Simulation summary

Crystal, Space group, System, Method, Remark, Result, measured
TiPtS₄, P2/m, at 4.5 GPa, PBE+D3(BJ), -, wavenumber of the lowest-lying optical phonon at the Brillouin zone centre (negative if imaginary) -199.9 cm⁻¹, -
zirconium disilicide (ZrSi₂), Fddd, -, GGA-PBE, -, average volume per atom 16.7 Å³/atom, ZrSi2 (Cmcm): volume = 16.71 Å³/atom (diffraction)
indium monotelluride (InTe), -, two-dimensional (2D) nanosheet, PBE0@PBE, -, calculated smallest direct gap 3.137 eV, -
WCrSe₄, P6̄m2, +4.5% shear strain between [1-100] and [0001], GGA-PBE, -, calculated band-gap energy 0.34 eV, -
WRuIrCo, Pmmm, "+1.5% uniaxial strain along [100], other dimensions held", r²SCAN, -, calculated band-gap energy 0.00 eV, -
TaNiSi₂, Pmm2, -, PET-OMat-S (machine-learned potential), -, ΔHf -0.28 eV/atom, -
niobium phosphide (NbP), P6̄m2, -, GGA-PBEsol, -, ρ_calc 6.598 g/cm3; average nearest-neighbor distance ⟨dNN⟩ 2.524 angstrom; unit cell dimension a 3.292 angstrom; c lattice constant 3.321 angstrom; average of the 6 shortest interatomic distances from the P site 2.524 angstrom, NbP (α): density = 6.4 g/cm³ (X-ray)
Hf2RuTiO8, C222, -, PW91, doubtful: it includes the strain energy of another functional's geometry, ΔHf -2.77 eV/atom, -
RhCoAl₂, P4/mmm, -1.5% uniaxial strain along [100], GGA-PBE, without LO-TO splitting, highest-frequency Γ mode without LO–TO splitting 379 cm⁻¹, -
Hf₆AlSiC₄, P6̄m2, -, WC, -, average volume per atom 14.7 Å³/atom, -
wurtzite indium(III) phosphide, -, "-3% biaxial strain in the (11-20) plane, other dimensions held", GFN1-xTB (tight binding), -, strain energy per atom 25.57 meV/atom; direction-averaged in-plane stress σip (positive for tension) -5.470 GPa, -
Ga₂AlP₃, Cc, +2.25% uniaxial strain along [001], GFN1-xTB (tight binding), -, average volume per atom 22.4 Å³/atom, -
Zr₃SSe₂Te₃, -, two-dimensional (2D) nanosheet, rev-vdW-DF2, doubtful, density of electronic states g(E) within roughly 0.2 eV on either side of the Fermi level 0.237 states/eV per atom, -
Mo₂Se₃S, -, two-dimensional (2D) nanosheet, PET-MAD-S 1.6 (machine-learned potential), -, wavenumber of the lowest-lying optical phonon at the Brillouin zone centre (negative if imaginary) 109.3 cm⁻¹, -
Sc₂Ni₂SnS, R3m, -, PET-OMat-S (machine-learned potential), -, average volume per atom 17.6 Å³/atom, -
Mg2CdZnO4, P4/mmm, "-1.5% biaxial strain in the (100) plane, other dimensions held", HSE06@PBE, -, calculated smallest direct gap 3.800 eV, -